- MnPtNi₆ [P4/mmm]: revTPSS computed band gap 0.00 eV
- zincblende SiGe [F4̄3m], uniaxial strain ∥ [111]: +2%: hybrid DFT (HSE06) computed band gap 1.04 eV [lab value: Si0.5Ge0.5 (alloy, amorphous): optical gap = 1.43 eV (film, hydrogenated a-Si,Ge:H, about 50 at.% Ge, magnetron sputtered, Tauc plot)]
- WSSe, sheet, +3% uniaxial strain in its plane, at right angles to a shortest lattice vector: DFT (LDA) computed band gap 1.56 eV
- CoNiGeSi [P2₁/m], -4.5% equibiaxial strain in (001): DFT (PBEsol) computed band gap 0.00 eV
- Ru₂Cu₃ [R3̄m], -1.5% biaxial strain parallel to (0001), zero out-of-plane strain: DFT (PBEsol) computed band gap 0.00 eV
- SiPdGe [P31m]: DFT (r2SCAN) computed band gap 0.00 eV
- TaNb3N4 [Pmm2]: TPSS computed band gap 0.00 eV
- Ca₂SeTe [R3̄m]: HSE06@PBE computed band gap 2.51 eV
- beta-GaAlO₃, -1% equibiaxial strain in (001): HSE06@PBE computed band gap 5.28 eV [lab value: GaAlO3 (alloy, R-3c): band gap = 6.45 eV (film, XPS energy-loss onset)]
- Mo3WSe8 [Pmm2], -0.75% biaxial strain in the (010) plane: PBE0 computed band gap 1.97 eV
- Mn3FeGe4 [R3], at 2 GPa: LAK computed band gap 0.00 eV
- Sr2AlNbO6 [P4/mmm]: GW (G0W0 from PBE) computed band gap 2.32 eV
- zincblende zinc telluride: DFT (PBE) computed band gap 1.08 eV [lab value: band gap = 2.26 eV (cubic, 300 K)]
- Ta₂NbV₃N₆ [P6̄], +3% equibiaxial strain in (0001): DFT (PBE) computed band gap 0.00 eV
- MoSnS₄ [P6̄m2]: r2SCAN+D3(BJ) computed band gap 0.22 eV
- InGa₇P₈ [P3m1]: HSE06@PBE computed band gap 1.75 eV
- KVAs [P4/nmm]: DFT (r2SCAN) computed band gap 0.00 eV
- Sn₄SSe₃ [P4/mmm], fixed Ge₄SSe₃ cell: hybrid DFT (HSE06) computed band gap 0.00 eV [lab value: unstrained Sn4SSe3 (alloy, Pnma): band gap = 0.99 eV (77 K)]
- MnFe5Sn2Ge2 [Cm], +3% uniaxial strain along [100], other dimensions held: PBE+rVV10L computed band gap 0.00 eV
- Zr10AlPb6Sn [P-31m]: vdW-DF-cx computed band gap 0.00 eV
- matlockite-type PbFI: PBE0 computed band gap 3.83 eV
- RuCu [P6̄m2], fixed CoCu cell: LAK computed band gap 0.00 eV
- TaZrTe₄ [P2/m]: optB86b-vdW computed band gap 0.00 eV
- SnSiO₄ [C2]: HSE06@PBE computed band gap 4.66 eV
- HfSiO₄ (hafnium silicate) [I4̄m2]: hybrid DFT (HSE06) computed band gap 5.63 eV [lab value: HfSiO4 (amorphous): band gap = 6.0 eV]
- M'-yttrium tantalate [P2/c], +3% equibiaxial strain in (100): GLLB-SC computed band gap 6.72 eV [lab value: YTaO4 (P2/c): optical gap = 5.1 eV (at an unstated temperature, from absorption and luminescence, on a powder)]
- Al2BN3 [P3m1], at 2 GPa: HSE06@PBE computed band gap 5.76 eV
- NaCuF2 [P4/mmm]: r2SCAN+D3(BJ) computed band gap 0.00 eV
- CaSbO₃ [Pm3̄m], fixed SrSbO₃ cell: DFT (LDA) computed band gap 0.00 eV
- ZrNiGe₂ [Pmc2₁]: LDA (VWN) computed band gap 0.00 eV
- Ge₂STe [Cm], -2.25% equibiaxial strain in (100): PBE0@PBE (remark: doubtful: the step to a band edge, which was taken from another method's bands, may not hold here) computed band gap 0.91 eV
- MnCoPt [I4mm]: DFT (PBEsol) computed band gap 0.00 eV